Calculated properties

Mg1 Pb2 S1 Se2 (I4mm) by DFT-PBEsol => V/N 25.1 Å^3/atom
C₂₀H₈Cl₂Mn₂O₈S₂ (P1̄) by r2SCAN+rVV10 (remark: doubtful) => unit-cell parameter c 9.302 angstrom; vs expt.: a = 8.247, b = 8.872, c = 9.558 Å (single crystal, 133 K, single-crystal X-ray diffraction, on the paper's own axes)
As5 Ga6 P1 (R3) by PBE0 => computed minimum vertical band gap 2.141 eV, median energy of optical transitions 5.351 eV
LaAuCu2 (Amm2) by DFT (r2SCAN) => formation energy from the elements -0.41 eV/atom
Hg1 Mg1 Te3 Zn1 (Imm2) by DFT-PBEsol => orientationally averaged effective hole mass (harmonic average) 0.167 m0
N2 Sr3 (R3̄c) by PET-MAD-S 1.6 (machine-learned potential) => polycrystalline shear modulus in the Voigt-Reuss-Hill approximation 25.26 GPa, E_VRH 65.71 GPa, elastic tensor component C11 93.84 GPa, elastic tensor component C12 48.14 GPa, elastic tensor component C13 31.16 GPa, elastic tensor component C33 88.38 GPa
C₅H₅NO₃ (Pnma), at 4 gigapascals by r2SCAN+D3(BJ) => lowest zone-center optical phonon frequency (negative if imaginary) -30.73 cm^-1
C₈H₁₀P₂ (P2₁/c), at 1 gigapascals by r2SCAN+D3(BJ) => longest H–neighbour distance in the first coordination sphere 1.102 angstrom, volumetric change -9.626 %
D03 Fe₃Ge by DFT (LDA) => V/N 10.8 Å^3/atom; vs expt.: Fe3Ge (P63/mmc): volume 12.21 Å³/atom (diffraction)
Ge2 N1 Sc4 (I4/mmm) by DFT (r2SCAN) => formation energy from the elements -1.24 eV/atom
Hf1 Mo2 Si4 Zr3 (Amm2), +2% biaxial strain parallel to (001) by DFT (r2SCAN) => V/N 17.5 Å^3/atom
Cu6 Sb1 Sn1 (P6̄m2) by HISS => mean density of states in a window of roughly ±0.2 eV centred on EF 0.158 states/eV per atom
S6 Sn2 Zr1 (P3̄m1) by r2SCAN+D3(BJ) => elastic tensor component C13 10.22 GPa, elastic tensor component C33 32.35 GPa, elastic tensor component C44 9.64 GPa, Poisson's ratio (Voigt–Reuss–Hill average) 0.232
Al1 Ga2 N3 (C222) by hybrid DFT (HSE06) => computed minimum vertical band gap 3.799 eV; vs expt.: Al1 Ga2 N3 (alloy, P63mc): band gap 4.09 eV (film, photoluminescence peak)
Fe3 Pd4 Ru1 Sc8 (I4/mmm), at 9 gigapascals by DFT (r2SCAN) => volumetric change -5.986 %
Au1 Bi1 Sn1 (R3̄m) by rev-vdW-DF2 => mean density of states in a window of roughly ±0.2 eV centred on EF 0.428 states/eV per atom, energy relative to the I4mm phase 48.43 meV atom⁻¹